First-principles data

PBEsol+DMFT gives ordered Mo0.5W0.5Pt4 in No. 83 a largest paramagnetic-state d-shell local moment at long times of 0.146 μ_B, a maximum instantaneous local moment of a d shell of 1.800 μ_B and a m*/m_band of 1.022. r2SCAN predicts that W2CSi in No. 31 has a density of electronic states g(E) within roughly 0.2 eV on either side of the Fermi level of 0.445 states/eV per atom. vdW-DF3-opt2 gives HfW3S6Te2 in No. 156 an E_f of -0.81 eV/atom. PBEsol gives Ba2AgAuO4 in No. 12 a cell length a of 7.578 Å, a b-axis lattice constant of 9.664 Å, a lattice constant c of 3.797 Å, a ρ of 7.687 g/cc, an average nearest-neighbor distance ⟨d_NN⟩ of 2.190 Å and an interaxial angle β in the conventional cell of 90.79 deg. r2SCAN gives ZrHf2B6 in No. 191 a density of electronic states g(E) within roughly 0.2 eV on either side of the Fermi level of 0.080 states/eV per atom, a G_H of 250.2 GPa, a polycrystalline Young's modulus (Hill) of 565.9 GPa, an elastic tensor component C11 of 612.1 GPa, an elastic tensor component C12 of 62.95 GPa and an elastic tensor component C13 of 123.8 GPa. r2SCAN+SOC predicts that YTlGeI6 in No. 149 has a mean atomic volume of 43.7 Å³ per atom. HSE06 gives ordered YAl0.25Ga0.75O3 in No. 2 a calculated energy gap of 6.29 eV. PBEsol gives BeHg4Se5 in No. 82 an incompressibility of 56 GPa. HSE06 predicts that AlB2-type HfB2 in No. 191 (+1% uniaxial strain along [1-100]) has a mean atomic volume of 9.9 Å³ per atom. Experimentally, unstrained HfB2 (P6/mmm) has a volume of 9.90 Å³/atom (diffraction). r2SCAN+rVV10 predicts that Lu2NiZnSi2 in Pmm2 has a density of electronic states g(E) within roughly 0.2 eV on either side of the Fermi level of 0.480 states/eV per atom. HSE06 gives LaCu2Ga3 in No. 191 (-1.6% biaxial strain in the (10-10) plane) (remark: doubtful) a strain energy E_s of 4.117 meV atom⁻¹. r2SCAN predicts that Ca2AlNbO6 in No. 87 (remark: doubtful) has a directionally averaged hole effective mass (harmonic mean) of 1.812 m0. GFN1-xTB (tight binding) gives MgGa4O7 in No. 15 (at 1.5 GPa) a mean atomic volume of 12.9 Å³ per atom. PBEsol gives Mg2Ge in No. 129 an isotropic aggregate V_S of 3.026 km/s and a Debye characteristic temperature from elastic data of 367.5 K. Measurements on Mg2Ge (Fm-3m) find a Debye temperature of 363 K (300 K). GFN1-xTB (tight binding) predicts that ordered AgCl0.75Br0.25 in No. 121 (+1.5% uniaxial strain along [001], other dimensions held) has a strain energy E_s of 0.876 meV atom⁻¹ and a uniaxial stress (tension positive) of 0.649 GPa. DD-RSH-CAM predicts that NaCaLaF6 in No. 143 (-2% biaxial strain in the (0001) plane) has a calculated min. direct gap of 13.67 eV.